DFT results

GFN1-xTB (tight binding) predicts that Pb$_{5}$STe$_{4}$ (I4/mmm, #139) has a bulk modulus K of 93 GPa.
PET-MAD-S 1.6 (machine-learned potential) predicts that AlGa$_{2}$Sb$_{3}$ (P3m1, #156) has a bulk modulus K of 50 GPa.
PET-OMat-S (machine-learned potential) predicts that NbTaVC$_{3}$ (C2/m, #12) (C2/m order with 67% unlike pairs) has a bulk modulus K of 290 GPa.
PET-MAD-S 1.6 (machine-learned potential) predicts that SnTi$_{3}$ (Pm$\bar{3}$m, #221) has a bulk modulus K of 104 GPa.
rev-vdW-DF2 gives hexagonal GaTe (P6$_{3}$/mmc, #194) a bulk modulus K of 24 GPa. In experiments on GaTe (C2/m), the bulk modulus is 36.1 GPa (high-pressure diffraction).
PET-OMat-S (machine-learned potential) predicts that SnCu$_{2}$Au$_{2}$Sb (I4mm, #107) has a bulk modulus K of 89 GPa.
r²SCAN predicts that PtBe$_{12}$ (I4/mmm, #139) has a bulk modulus K of 137 GPa.
PET-OMAD-S (machine-learned potential) predicts that InKBr$_{2}$ (P$\bar{3}$m1, #164) has a bulk modulus K of 18 GPa.
PBEsol predicts that HgMg$_{3}$ (Pm$\bar{3}$m, #221) has a bulk modulus K of 47 GPa.
PET-MAD-S 1.6 (machine-learned potential) predicts that rhombohedral C₂GaV (R3m) has a bulk modulus K of 168 GPa.
PET-OMAD-S (machine-learned potential) predicts that MgO has a bulk modulus K of 163 GPa. Experiment gives it a bulk modulus of 162.2 GPa (298 K, isothermal).
PBE gives AlIrRuTi (P4mm, #99) a bulk modulus K of 218 GPa.
MACE-MPA-0 (machine-learned potential) predicts that AlFeO$_{3}$ (R32, #155) (remark: not the ground state) has a bulk modulus K of 156 GPa.
PBE gives rutile MnF$_{2}$ (P4$_{2}$/mnm, #136) a bulk modulus K of 87 GPa. Experiment gives MnF2 (P42/mnm) a bulk modulus of 88.3 GPa (rutile, single crystal, 293 K, from measured elastic constants, ultrasonic light diffraction).
MACE-MPA-0 (machine-learned potential) gives Ni$_{3}$Pt$_{3}$Fe$_{2}$ (P$\bar{4}$m2, #115) a bulk modulus K of 217 GPa.
SevenNet-l3i5 (machine-learned potential) gives Zn$_{3}$CuO$_{4}$ (Cm, #8) a bulk modulus K of 121 GPa.